| Crystal | Space group | System | Theory | Remark | Result | experiment |
|---|---|---|---|---|---|---|
| CuPt-ordered In2SbAs | R3m | (0001)-plane biaxial strain: +2.4% | r²SCAN | doubtful: the gap is so narrow that the bands may be crossed or inverted | calculated min. direct gap 0.061 eV | InAs0.50Sb0.50 (alloy, zinc blende, F-43m): band gap = 0.11 eV (film, 5 K, magneto-infrared transmission) |
| La2CdS4 | Fd-3m | at 1.5 GPa | LDA | - | calculated band gap E_g 0.90 eV | La2CdS4 (Th3P4 type, I-43d) at ambient pressure: band gap = 2.6 eV |